hexagonal SrIn2As2 (P63/mmc, hexagonal), under uniaxial strain of -3.6% in the [11-20] direction by LDA → theoretical band gap 0.00 eV
tetragonal Ba3ZrTi2O9 (P4/mmm, tetragonal), +3% shear deformation between [100] and [001] by HSE06 → theoretical band gap 3.23 eV
cubic Sn4Se3S (Pm-3m, cubic), +3.6% (111) biaxial strain by HSE06 → theoretical band gap 0.00 eV; vs experiment: unstrained Sn4Se3S (alloy, Pnma): band gap 0.94 eV (300 K)
trigonal CaGaGeH (P3m1, trigonal) by HSE06@PBE → theoretical band gap 0.96 eV
orthorhombic CsBiSeTe (Pmm2, orthorhombic) by LDA (remark: doubtful: the gap is so narrow that the bands may be crossed or inverted) → theoretical band gap 0.04 eV
trigonal Mg2SSe (P3m1, trigonal), under uniaxial strain of +2% in the [0001] direction by PBEsol → theoretical band gap 2.62 eV
orthorhombic HfTi2SiO8 (Pmmm, orthorhombic) by B3LYP → theoretical band gap 3.14 eV
tetragonal InAlP2 (P-4m2, tetragonal), +2% axial strain along [001] at fixed cross-section by r²SCAN → theoretical band gap 1.88 eV; vs experiment: Al0.5In0.5P (alloy, F-43m): smallest direct gap 2.69 eV (film, 5 K)
orthorhombic Nb2O5 (Pmmn, orthorhombic) by HSE06 → theoretical band gap 3.63 eV; vs experiment: Nb2O5 (U3O8 type): band gap 3.3 eV
anti-PbCl2-type Rb2S by HSE06@PBE → theoretical band gap 3.12 eV
monoclinic Na3GaO3 (C2/m, monoclinic) by HSE06@PBE → theoretical band gap 4.05 eV
hexagonal BN, -2.4% axial strain along [1-100] at fixed cross-section by HSEsol → theoretical band gap 4.86 eV; vs experiment: unstrained BN (hexagonal, P63/mmc): band gap 6.5 eV (approximate)
trigonal GaBiO4 (P3121, trigonal), -3% (0001) biaxial strain by r²SCAN → theoretical band gap 1.24 eV
K3LiZn2S4 (Imm2), at 5 GPa by GLLB-SC → theoretical band gap 3.19 eV
β-Ga2O3 (C2/m, monoclinic) by revPBE+D3 → theoretical band gap 2.06 eV; vs experiment: band gap 4.56 eV (monoclinic beta, ceramic, UV-vis absorption)
rhombohedral BaAl2HfO6 (R32, rhombohedral), keeping the BaAl2TiO6 lattice by PBEsol → theoretical band gap 3.14 eV